Q: What does r2SCAN+D4 give for orthorhombic CsPbBr3?
A: The heat of formation is -1.48 eV per atom.

Q: What does r2SCANh give for zinc blende HgTe (remark: without LO-TO splitting)?
A: The highest optical phonon frequency at Γ is 102 cm^-1.
As measured, HgTe (zinc blende, F-43m) has a highest zone-centre phonon of 116 cm⁻¹ (film, 1.5 K, resonant Raman scattering).

Task: estimate the revPBE+D3 result for URu2Si2 in I4/mmm.
Answer: heat of formation -0.68 eV per atom

Q: What does SCAN give for zinc blende CdTe in F-43m?
A: The calculated E_g is 0.96 eV.
In experiments on it, the band gap is 1.5 eV (sphalerite, at Γ).

Q: What does PET-OMat, Reuss's bound at 300 K, on a structure that the potential relaxed and DFT didn't give for cubic CdS in F-43m?
A: The bulk modulus is 52 GPa.
In experiments on CdS (P63mc), the bulk modulus is 64.3 GPa.

Q: What does BEEF-vdW give for KInSe2 in C2/c?
A: The lattice constant a is 11.746 angstrom, the cell parameter along the b axis is 11.742 angstrom, the cell parameter along the c axis is 16.048 angstrom and the interaxial angle β is 100.48 deg.

Task: estimate the r2SCAN+D3 result for Zr5Sn3 in P63/mcm.
Answer: lattice constant a 8.481 angstrom and cell parameter along the c axis 5.760 angstrom
When Zr5Sn3 (P63/mcm) is measured, a = 8.461 Å (Mn5Si3 type).

Task: estimate the hybrid DFT (HSE06) result for full-Heusler Pd2HfIn.
Answer: lattice constant a 6.552 angstrom
In experiments on Pd2HfIn (Fm-3m), a = 6.53 Å (L2_1 Heusler, polycrystal, powder XRD).